Calculated properties

Task: estimate the PBEsol result for W4Mo2C3 (Cm).
Answer: bulk modulus 345 GPa

Q: What does PET-OMat-S (machine-learned potential) give for Mo2CoNiSi2 (R3m)?
A: The bulk modulus is 178 GPa.

Q: What does HSE06 give for rock-salt InN (Fm-3m)?
A: The bulk modulus is 193 GPa.
Measurements on it find a bulk modulus of 170 GPa.

Q: What does PET-MAD-S 1.6 (machine-learned potential) give for ZnCd5Se3Te3 (Pm)?
A: The bulk modulus is 43 GPa.

Task: estimate the PBEsol result for Ba2CaRuO6 (Fm-3m) (remark: not the ground state).
Answer: bulk modulus 122 GPa

Task: estimate the PBEsol result for CdHg2S2Se (Cmc21).
Answer: bulk modulus 57 GPa

Q: What does Stillinger-Weber (force field) give for Zn6Te5Se (I222) (remark: doubtful: it relaxed to a cell whose proportions differ from the given one's by over 8%)?
A: The bulk modulus is 84 GPa.

Q: What does SevenNet-0 (machine-learned potential) give for GdNi2Pd2In (Imm2)?
A: The bulk modulus is 122 GPa.